| Compound | Symmetry | Case | Functional | Remark | Calculated energy band gap [eV] | expt. |
|---|---|---|---|---|---|---|
| Mg$_{2}$Y$_{6}$Ga$_{3}$Si | No. 107 | -2.4% biaxial strain in the (001) plane | r2SCAN | - | 0.0 | - |
| Ni$_{4}$Se$_{3}$O | No. 121 | - | HSE06 | doubtful | 0.9 | - |
| HfZrS$_{3}$Te | No. 156 | +1.5% biaxial strain in the (0001) plane | rVV10 | - | 0.0 | - |
| Na$_{2}$AuH$_{5}$ | No. 107 | - | HISS | - | 2.0 | - |
| Ti$_{2}$CN | No. 36 | - | HSE06 | - | 0.0 | - |
| SrPbCl$_{4}$ | No. 166 | 2 + 2 superlattice | HSE06 | - | 5.0 | - |
| CaAu$_{2}$F$_{8}$ | No. 12 | - | BEEF-vdW | - | 2.0 | - |
| In2O3 | Pbcn | -1.5% uniaxial strain along [010] | HSE06 | - | 2.5 | unstrained In2O3 (cubic, Ia-3): band gap 2.8 eV |
| CrAu$_{4}$ | No. 12 | +4.5% biaxial strain in the (001) plane | HSE06 | - | 0.0 | - |
| Fr$_{2}$AgAsCl$_{6}$ | No. 225 | -2.4% biaxial strain in the (001) plane | DD-RSH-CAM | - | 2.8 | - |
| LuSbO4 | I41/a | - | HSE06 | - | 4.3 | - |
| ordered In0.25Ga0.25Al0.5P | Amm2 | - | DD-RSH-CAM | - | 2.2 | - |
| CaPbZr$_{2}$O$_{6}$ | No. 44 | - | MS-B86bl | - | 3.4 | - |
| ZrWTi$_{2}$Si$_{4}$ | No. 6 | - | PBEsol | - | 0.0 | - |
| Sc$_{3}$In$_{3}$GaN$_{7}$ | No. 160 | -0.5% biaxial strain in the (0001) plane | HSE06 | - | 1.7 | - |
| CdAl$_{2}$S$_{4}$ | No. 82 | on the lattice of CdAl2Se4 | LAK | - | 2.7 | unstrained CdAl2S4 (I-4): band gap 3.82 eV (single crystal, 295 K, transmittance and reflectance) |
| ZnGeAs$_{2}$ | No. 160 | - | MS-PBEl | - | 0.0 | ZnGeAs2 (I-42d): band gap 1.15 eV |
| HfSn$_{3}$SSe$_{7}$ | No. 156 | - | HLE17 | - | 0.8 | - |
| ZrNiAgAl | No. 164 | - | HSE06 | - | 0.0 | - |
| Pb$_{2}$Zn$_{5}$S$_{5}$Te$_{2}$ | No. 160 | - | PBEsol | - | 0.0 | - |
| Be$_{3}$HgTe$_{4}$ | No. 215 | +3% biaxial strain in the (110) plane | GLLB-SC | - | 1.4 | - |
| ZnAlPSe | No. 160 | +0.8% biaxial strain in the (0001) plane | PBEsol | - | 1.9 | - |
| Al$_{2}$In$_{2}$PAsSb$_{2}$ | No. 42 | +2% uniaxial strain along [100], other dimensions held | r2SCAN | - | 0.7 | - |
| GaAlAsSb | No. 156 | at 8 GPa | MS2 | - | 0.7 | - |
| C$_{2}$F$_{6}$S | No. 11 | at 3 GPa | DD-r²SCANH | - | 9.5 | - |
| PtIrNi2Al4 | Pmm2 | - | LDA | - | 0.0 | - |
| hexagonal perovskite barium nickelate | - | +3% biaxial strain in the (0001) plane | mBJ | - | 2.7 | - |
| Mg$_{3}$ZnS$_{4}$ | No. 121 | on the lattice of Mg3ZnSe4 | HSE06 | - | 3.5 | - |
| CaMg$_{3}$Se$_{4}$ | No. 221 | - | PBE0 | - | 3.0 | - |
| NbTiGeSi$_{3}$ | No. 5 | - | PBEsol | - | 0.0 | - |
| Hf$_{3}$TiCN$_{3}$ | No. 221 | on the lattice of Hf3ZrCN3 | HSE06 | - | 0.0 | - |
| Mg2HgZn2O5 | R3m | at 3 GPa | HSE06 | - | 1.3 | - |